Computed values

formula; symmetry; case; lab value; method; result
TaPt2Ni; I-4m2; -; -; DFT (LDA); "DOS near EF (about ±0.2 eV) 0.389 states/eV per atom; mean Fermi speed 4.777 10⁵ m/s"
AgAlTe2O8; C2/m; -; -; DFT-PBEsol; formation energy -1.11 eV atom⁻¹
YCuSe2; C2/m; -; -; DFT (r2SCAN); "Hill-averaged shear modulus GH 27.18 GPa; Hill-averaged Young's modulus 70.16 GPa; VRH Poisson's ratio 0.291; polycrystalline longitudinal elastic wave velocity vl 4.071 km s⁻¹; polycrystalline shear wave velocity 2.212 km s⁻¹"
ZnPb2HgS4; P-42m; -; -; DFT-PBEsol; calculated energy band gap 0.51 eV
BaCd2P2; P-3m1; -; band gap = 1.46 eV (powder, photoluminescence); DSH; calculated direct band gap 1.372 eV
hafnium orthosilicate; I41/amd; +2% biaxial strain parallel to (100); unstrained HfSiO4 (I41/amd): thermal conductivity = 13.3 W/(m K) (polycrystal, 97.6% dense, 303 K, laser flash and hot disk); PET-MAD-S 1.6 (machine-learned potential); "directionally averaged lattice thermal conductivity κL at 300 K 14.98 W/m·K; phonon thermal conductivity κph in the plane normal to c at 300 K 14.07 W/m·K; c-axis κ_lat at 300 K 16.80 W/m·K; average κL at 300 K (isotopically pure) 15.08 W/m·K"
Na4InI5; Immm; -; -; PET-MAD-S 1.6 (machine-learned potential); mean atomic volume 34.9 A^3/atom
HgZn5Se6; C222; -; -; DFT (r2SCAN); mean atomic volume 23.7 A^3/atom
NbRhAl2; P4/mmm; -; -; revTPSS; calculated energy band gap 0.00 eV
Ti2NbIr; Ama2; -; -; DFT-PBEsol; "DOS near EF (about ±0.2 eV) 1.017 states/eV per atom; Hill-averaged shear modulus GH 66.84 GPa; Hill-averaged Young's modulus 180.6 GPa; VRH Poisson's ratio 0.351; polycrystalline longitudinal elastic wave velocity vl 5.375 km s⁻¹; polycrystalline shear wave velocity 2.574 km s⁻¹"
CaAuH3; R3m; -; -; r²SCAN+rVV10; conduction-band effective mass 0.31 m0
1T-tin(IV) sulfide; -; [11-20], [1-100] shear strain component = +4.5%; unstrained SnS2 (P-3m1): electron mobility = 51.5 cm²/(V s) (295 K, Hall mobility, highest value in a review's table); PBEsol on HSE06 bands + SOC; electron mobility averaged over all directions at 300 K 77.92 cm² V⁻¹ s⁻¹
Mo3Ag; P2/m; -; -; DFT-PBEsol; mean atomic volume 15.7 A^3/atom
ordered Mg0.5Cd0.5S0.5Se0.5; Pmm2; -0.8% biaxial strain parallel to (010); -; BLYP+D3; calculated energy band gap 1.79 eV
ordered Cd0.25Zn0.75Te; Amm2; -; -; DD-RSH-CAM; calculated energy band gap 2.14 eV
BaLaZn2In2; P-3m1; -; -; r²SCAN-L; calculated energy band gap 0.00 eV